Calculated properties

PBE+D3(BJ) predicts that ZrGeTe [P4/nmm, no. 129] has a mean atomic volume of 21.1 Å³ per atom. Experiment gives it a volume of 21.42 Å³/atom (diffraction).
DFT (PBEsol) gives Mn₃ZnN [Pm-3m, no. 221] a N(E) within ~0.2 eV of EF of 0.789 states/eV per atom, a spin polarization P close to the Fermi level of -16.52 % and a maximum local spin moment of 1.295 μB. In the lab, it shows an ordered moment of 1 μB (cubic, for Mn, 4.2 K, Mn II site).
optB88-vdW gives HfSiO4 [I41/amd] (+1.2% uniaxial strain along [100]) (remark: doubtful) an electron effective mass of 3.38 m0.
DFT (PBE) predicts that cubic perovskite potassium magnesium fluoride [Pm-3m, no. 221] (+1.2% biaxial strain in the (001) plane) (remark: without LO-TO splitting) has a maximum zone-center phonon frequency (no LO-TO splitting) of 450 cm-1. Experimentally, unstrained KMgF3 (Pm-3m) has a highest zone-centre phonon of 456.7 cm⁻¹ (single crystal, infrared reflectivity at room temperature).